Simulation summary

[MACE-MPA-0 (machine-learned potential)] Ag5Cr [Cmmm]: ΔH_f = 0.2 eV/atom
[PBEsol] PdF2-type NiF2 [Pa-3]: largest atomic spin magnetic moment = 1.694 μ_B [lab value: NiF2 (rutile, P42/mnm): ordered moment 1.99 μB (powder, for Ni, neutron diffraction)]
[HSE06] CaCoO8S2 [C2/m]: largest atomic spin magnetic moment = 2.770 μ_B
[LAK] Rh2CuAl [P2/m] (remark: doubtful): mean Fermi velocity ⟨v_F⟩ = 4.411 10⁵ m/s